[SevenNet-l3i5 (machine-learned potential)] InTi3N2 (P6_3/mmc, hexagonal): average volume per atom = 12.8 Å³ per atom
[HSE06] Cu2BeGeTe2Se2 (C2, monoclinic): average volume per atom = 23.0 Å³ per atom
[MACE-MPA-0 (machine-learned potential)] SnCu2S3 (Imm2, orthorhombic), +2% equibiaxial strain in (001) (remark: without LO-TO splitting): ω_max(Γ) = 319 cm-1
[GW (G₀W₀@PBEsol)] Al3GaIn2P6 (P31m, trigonal): calculated band-gap energy = 2.17 eV
[r²SCAN] MoNaLiS4 (I-4, tetragonal): lowest optical-branch frequency at the BZ center (negative for an imaginary mode) = 18.44 cm-1, orientationally averaged electronic relative permittivity ε_r,∞ = 3.734, static refractive index n(0) averaged over directions = 1.932
[HISS] BaO2 (Immm, orthorhombic): calculated minimum direct band gap = 4.951 eV
[HSE06] CsIO3 (R3m): mass density = 4.845 g/cm^3, lattice parameter a = 6.669 Å, c-axis lattice parameter = 8.216 Å, mean Cs-site bond distance (CN = 12) = 3.381 Å; vs experiment: a = 6.605 Å; CsIO3 (phase not stated): density = 4.85 g/cm³ (298 K)
[r2SCAN+rVV10] Au5Cr (Cmmm, orthorhombic), -2.25% biaxial (001) strain at constant perpendicular cell length: total magnetic moment per atom = 0.00 μB per atom
[GGA-PBEsol] fluorite ZrO2: average volume per atom = 10.8 Å³ per atom; vs experiment: volume = 11.34 Å³/atom (diffraction)
[r2SCAN+D3(BJ)] InAl3PAsSb2 (Amm2, orthorhombic): average volume per atom = 26.3 Å³ per atom
[PET-OMat-S (machine-learned potential)] Al3Cu4W (P4/mmm, tetragonal): lowest optical-branch frequency at the BZ center (negative for an imaginary mode) = 72.41 cm-1
[r²SCAN] SrTe (P63/mmc), +1.2% uniaxial strain along [11-20]: lattice parameter a = 4.664 Å, c-axis lattice parameter = 8.099 Å, mass density = 4.647 g/cm^3, avg. NN distance r_NN = 3.372 Å, shortest Te–X distance (X in the first shell) = 3.372 Å, maximum first-shell bond length around tellurium = 3.381 Å; vs experiment: unstrained SrTe (rock-salt, Fm-3m): density = 4.83 g/cm³
[HSE06+BSE] MgB2GeN4 (I-42m, tetragonal), at 8 GPa: 589 nm refractive index with excitonic contributions included = 2.299
[HSE06] TiKCsF6 (P312, trigonal): calculated minimum direct band gap = 7.229 eV
[GGA-PBEsol] BeAg2I3Br (Cm): polycrystalline longitudinal sound velocity = 2.277 km s⁻¹, transverse elastic wave velocity in the polycrystal = 1.123 km s⁻¹, θ_D from the mean sound velocity = 118.0 K
[HSE06] Pt3Ni2In (P4/mmm) (remark: doubtful): bulk elastic modulus = 184 GPa
[rVV10] SnSe (R-3m), on the lattice of GeSe: density of states within about 0.2 eV of the Fermi energy = 0.208 states/eV per atom, mean Fermi speed = 6.338 10⁵ m/s
[MGGAC] Zn2MgSSe2 (Cm, monoclinic): directional harmonic mean hole mass ⟨1/m_h*⟩⁻¹ = 0.515 m_0
[BEEF-vdW] TlLi2Cl3 (Immm, orthorhombic): calculated band-gap energy = 4.07 eV
[HSE06] GaLa3O (Pm-3m, cubic): density of states within about 0.2 eV of the Fermi energy = 0.337 states/eV per atom
[MACE-MPA-0 (machine-learned potential)] Sc2SiSe (R-3m, rhombohedral): average volume per atom = 20.5 Å³ per atom
[B1WC] BiSbSTeSe (Cm, monoclinic), +1% equibiaxial strain in (100): calculated minimum direct band gap = 0.694 eV
[vdW-DF3-opt1] SnRhMnTi (F-43m, cubic): lowest optical-branch frequency at the BZ center (negative for an imaginary mode) = 210.3 cm-1
[r2SCAN+D3(BJ)] NaO2Cl (C2/c, monoclinic), uniaxially strained by +1% along [001], zero transverse strain: lowest optical-branch frequency at the BZ center (negative for an imaginary mode) = 80.89 cm-1, orientationally averaged electronic relative permittivity ε_r,∞ = 2.586, static refractive index n(0) averaged over directions = 1.608
[GGA-PBEsol] SnPb2CaTe4 (P2/m, monoclinic), +2.4% axial strain in the [001] direction: lowest optical-branch frequency at the BZ center (negative for an imaginary mode) = 20.66 cm-1
[r2SCAN+D3(BJ)] MgHfO3 (C2/m): static relative permittivity = 15.3
[mBEEF] Cd4S3Se (I4/mmm): average volume per atom = 21.3 Å³ per atom
[PET-MAD-S 1.6 (machine-learned potential)] KGaSe2 (I4/mcm): bulk elastic modulus = 26 GPa
[GGA-PBEsol] CaZnGa3 (I-4m2): lowest optical-branch frequency at the BZ center (negative for an imaginary mode) = 60.90 cm-1, ρ_ph(300 K) in the ab plane = 10.39 μΩ-cm, phonon-limited electrical resistivity ρ_c at 300 K = 27.42 μΩ-cm, electron-phonon coupling parameter = 0.293, mean free path l_e of conduction electrons at 300 K = 15.62 nm
[revTPSS] IrTi5 (P4/mmm, tetragonal): density of states within about 0.2 eV of the Fermi energy = 1.215 states/eV per atom
[rSCAN] NaBeSb (P-6m2) (remark: doubtful: it includes the strain energy of another functional's geometry): formation energy from the elements = -0.28 eV atom⁻¹
[r2SCANh] GaB2P3 (P3m1, trigonal), +1.6% equibiaxial strain in (0001): calculated band-gap energy = 1.05 eV